First-principles data

RbSn2Br5 (I4/mcm)
functional: optB88-vdW
length of lattice vector a: 8.410 Å
cell length c: 14.531 Å
observed: a = 8.433, c = 14.735 Å (tetragonal, (NH4)Pb2Br5 type, 295 K, neutron powder diffraction)

dolomite CaMg(CO3)2 (R-3)
functional: DFT-r2SCAN
length of lattice vector a: 4.810 Å
cell length c: 15.938 Å
observed: a = 4.808, c = 16.01 Å (dolomite, hexagonal axes)